DFT results

When unstrained ZnMoO4 (P2/c) is measured, the highest zone-centre phonon is 878 cm⁻¹ (powder, FT-Raman). monoclinic zinc molybdenum oxide (uniaxial [001] strain of +3%, laterally clamped) was studied in LC-ωPBE (remark: without LO-TO splitting), where its ω_max(Γ) equals 957 1/cm.
Within optPBE-vdW, rhombohedral palladium(IV) oxide (space group R-3m, #166) (remark: without LO-TO splitting) is found to have an ω_max(Γ) of 558 1/cm.
Within GGA-PBEsol, monoclinic Mg3CaH4P4 (space group P2, #3) (remark: without LO-TO splitting) is found to have an ω_max(Γ) of 2194 1/cm.
Within HSE03, rhombohedral CoRu3Nb2 (space group R-3m, #166) (remark: without LO-TO splitting) is found to have an ω_max(Γ) of 307 1/cm.
HgMg2SSe2 (space group P3m1) was studied in PET-MAD-S 1.6 (machine-learned potential) (remark: without LO-TO splitting), where its ω_max(Γ) equals 344 1/cm.
Within GGA-PBEsol, Mg3Hg2Te5 (space group R3m) (remark: without LO-TO splitting) is found to have an ω_max(Γ) of 267 1/cm.
orthorhombic SnBa3S4 (space group Pmm2, #25) (under 4 GPa) was studied in r²SCAN (remark: without LO-TO splitting), where its ω_max(Γ) equals 276 1/cm.
monoclinic GdSrO4 (space group Cm, #8) was studied in MACE-MPA-0 (machine-learned potential) (remark: without LO-TO splitting), where its ω_max(Γ) equals 906 1/cm.